Simulation summary

| crystal | symmetry | case | measured | method | remark | result |
|---|---|---|---|---|---|---|
| ordered Sc0.5In0.5N | R-3m, No. 166 | under uniaxial strain of +1.5% in the [1-100] direction | - | PBE | - | calculated smallest direct gap 2.189 eV |
| ordered WS0.5Se1.5 | C2/m, No. 12 | (100)-plane biaxial strain: +3% | - | MACE-MPA-0+D3(BJ) (machine-learned potential) | - | energy relative to the unstrained cell 26.31 meV/atom; mean in-plane stress, positive in tension 6.739 GPa |
| Ti4MoC2N3 | R3m, No. 160 | - | - | PET-MAD-S 1.6 (machine-learned potential) | - | bulk modulus 258 GPa |
| Cu2In2S3Se | C2 | -1.5% biaxial strain in the (001) plane, other dimensions held | - | PBE+D3 | - | energy relative to the unstrained cell 5.603 meV/atom; mean in-plane stress, positive in tension -2.553 GPa |
| Ag2CuNbO4 | P-6m2, No. 187 | - | - | MACE-MPA-0 (machine-learned potential) | without LO-TO splitting | highest zone-center phonon 681 cm-1 |
| BaMgTi2O6 | Pmm2 | - | - | MACE-MPA-0+D3(BJ) (machine-learned potential) | - | volume 13.2 Å³/atom |
| Pb3HfNb2O9 | Cmmm, No. 65 | (001)-plane biaxial strain: +0.5% | - | r2SCAN | - | density of states within about 0.4 eV of the Fermi level 0.306 states/eV per atom; energy relative to the unstrained cell 0.727 meV/atom; mean in-plane stress, positive in tension 1.843 GPa |
| Sr2ZrSnO6 | Amm2, No. 38 | - | - | rigid-ion Morse (force field) | doubtful | shear modulus (Hill average) 97.46 GPa; Young's modulus (Hill average) 245.1 GPa; Poisson's ratio (Hill average) 0.257; longitudinal speed of sound in a polycrystal 7.218 km/s; transverse speed of sound in a polycrystal 4.126 km/s; elastic Debye temperature 566.9 K |
| PbSi4CGe4 | Imm2, No. 44 | - | - | r2SCAN | - | volume 20.6 Å³/atom |
| defect chalcopyrite CdGa2Te4 | - | under uniaxial strain of -1.5% in the [001] direction | - | PBE | - | energy relative to the unstrained cell 0.668 meV/atom; uniaxial stress, positive in tension -0.365 GPa |
| CoNiSi2 | Pmc2_1, No. 26 | at p = 3 GPa | - | MACE-MPA-0 (machine-learned potential) | - | volume 11.7 Å³/atom |
| NaLiMn2O4 | P2, No. 3 | under uniaxial strain of -3% in the [001] direction | - | HSEsol | - | magnetic moment 0.00 μB/atom |
| Pb3Si3N8 | Pm, No. 6 | - | - | optB88-vdW | - | volume 14.2 Å³/atom |
| ordered GeSe0.4Te0.6 | R-3m, No. 166 | at p = 2 GPa | - | PBEsol | - | volume 23.2 Å³/atom |
| NbMo2 | P-3m1, No. 164 | - | - | r2SCAN | without LO-TO splitting | highest zone-center phonon 237 cm-1 |
| HfS3 | - | two-dimensional (2D) nanosheet, both in-plane lattice constants changed by +2.4% | - | r2SCAN | - | mean in-plane stress, positive in tension 3.028 N/m |
| LuCuH2F2 | R3m, No. 160 | - | - | LDA | - | hole mass (harmonic mean over directions) 0.792 m_e |
| ordered SiAs0.5P0.5 | - | two-dimensional (2D) nanosheet, both in-plane lattice constants changed by -1% | - | SevenNet-l3i5 (machine-learned potential) | - | energy relative to the unstrained cell 1.553 meV/atom; mean in-plane stress, positive in tension -0.799 N/m |
| Si5C7 | Amm2 | at 1.5 GPa | - | rev-vdW-DF2 | doubtful | density of states within about 0.4 eV of the Fermi level 0.177 states/eV per atom |
| Zn3TlPAs2 | P-6m2, No. 187 | (0001)-plane biaxial strain: -0.5% | - | PBEsol | - | calculated band gap 0.00 eV |
| SnSSe | P-3m1, No. 164 | (0001)-plane biaxial strain: -2.4% | - | LDA | - | volume 22.5 Å³/atom |
| Ni3TeO6 | R3, No. 146 | - | - | PBE0 | - | magnetic moment 0.20 μB/atom |
| Sn2Si3Ge5 | R3m | +0.75% uniaxial strain along [0001] | - | PBE | - | mean transverse strain -0.129 % |
| Sn4PbS3Te2 | R3m | - | - | PET-OMat-S (machine-learned potential) | - | volume 28.4 Å³/atom |
| AsAlNSb | R3m, No. 160 | in the InAlNSb lattice | - | PBEsol | - | resistivity times mean free path, ρλ (in the basal plane) 14.66 10⁻¹⁶ Ω m²; resistivity times mean free path, ρλ (along c) 13.12 10⁻¹⁶ Ω m² |
| AuCdSb | F-43m, No. 216 | under uniaxial strain of +2.4% in the [001] direction | - | PW91 | - | density of states within about 0.2 eV of the Fermi level 0.310 states/eV per atom; mean Fermi velocity 8.735 10⁵ m/s |
| LiAsO2 | R-3m, No. 166 | in the LiSbO2 lattice | - | MACE-MPA-0 (machine-learned potential) | - | elastic constant C11 146.2 GPa; elastic constant C12 35.83 GPa; elastic constant C13 13.30 GPa; elastic constant C33 98.86 GPa; elastic constant C44 6.41 GPa |
| wurtzite SiC | - | - | volume = 10.34 Å³/atom (diffraction) | PET-OMAD-S (machine-learned potential) | - | volume 10.4 Å³/atom |
| Ga7P4Sb3 | Cm, No. 8 | ordered, space group Cm, 48% unlike pairs | - | PBE | doubtful: the gap is so narrow that the bands may be crossed or inverted | calculated smallest direct gap 0.143 eV |
| B2 RuAl | - | - | melting point = 2050 °C | PBEsol | - | density of states within about 0.2 eV of the Fermi level 0.778 states/eV per atom; mean Fermi velocity 5.671 10⁵ m/s; melting point 2541 K |
| BaZrSe3 | P6_3/mmc, No. 194 | - | - | PBEsol | - | calculated band gap 0.00 eV |
| Y2Sc3AlN6 | Cm, No. 8 | - | - | MACE-MPA-0+D3(BJ) (machine-learned potential) | - | formation energy -1.79 eV/atom |